Simulation summary

Calculations on trigonal ordered Al0.5In0.5CuO2 (space group P-3m1, no. 164) (ε_biax = -1.6% in the (0001) plane) with GGA-PBEsol yield a computed VBM–CBM gap of 0.68 eV.
Calculations on Zn2AsI (space group R3m) (at 2 GPa) with HSE06@PBE yield a computed VBM–CBM gap of 1.19 eV.
With GGA-PBEsol, we obtain for In2VPO8 (space group Amm2) (+3.6% biaxial strain in the (001) plane) a computed VBM–CBM gap of 2.59 eV.
Calculations on rhombohedral ordered AlP0.5Sb0.5 (space group R3m, no. 160) with PBE+D3 yield a computed VBM–CBM gap of 0.37 eV.
With GGA-PBE, we obtain for BiFeO2S (space group P4mm) (+4.5% uniaxial strain along [110], other dimensions held) a computed VBM–CBM gap of 0.90 eV.
With revPBE+D3, we obtain for zinc-blende CdS (space group F-43m, no. 216) a computed VBM–CBM gap of 1.45 eV. In the lab, CdS (F-43m) shows a band gap of 2.42 eV (sphalerite, 298 K).
Calculations on orthorhombic Cu7Co (space group Pmmm, no. 47) (in the unit cell of Fe7Co) with GGA-PBE yield a computed VBM–CBM gap of 0.00 eV.
Calculations on orthorhombic Fe2SiO4 (space group Fmm2, no. 42) with GGA-PBE yield a computed VBM–CBM gap of 0.00 eV.
Calculations on tetragonal PbO (space group P4/nmm, no. 129) with DFT-LDA yield a computed VBM–CBM gap of 1.23 eV. Experimentally, it has a band gap of 1.9 eV (tetragonal, indirect).
With r2SCAN+rVV10, we obtain for trigonal BiVC2 (space group P3m1, no. 156) a computed VBM–CBM gap of 0.00 eV.
Calculations on LuSi2TaO8 (space group I-4) (+2.4% biaxial strain in the (001) plane) with GGA-PBEsol yield a computed VBM–CBM gap of 3.11 eV.
Calculations on cubic CsF (space group F-43m, no. 216) with GW (G₀W₀@LDA) yield a computed VBM–CBM gap of 7.83 eV. Experiment gives CsF (Fm-3m) a band gap of 9.9 eV.
Calculations on tetragonal Pd3P (space group I-4, no. 82) with GGA-PBEsol yield a computed VBM–CBM gap of 0.00 eV. Experiment gives Pd3P (Fe3C type, oP16, Pnma) a band gap of 0 eV (a metal, no gap).
Calculations on hexagonal LiRuP (space group P-62m, no. 189) with GGA-PBEsol yield a computed VBM–CBM gap of 0.00 eV.
Calculations on AlN (space group P63/mmc) with HSE06@PBE yield a computed VBM–CBM gap of 2.92 eV. Experimentally, AlN (wurtzite, P63mc) has a band gap of 6.2 eV (298 K).
With HSE06@PBE, we obtain for monoclinic Zn2CdGa2GeO8 (space group Cm, no. 8) (-1.5% [010] uniaxial strain, lateral dimensions fixed) a computed VBM–CBM gap of 2.29 eV.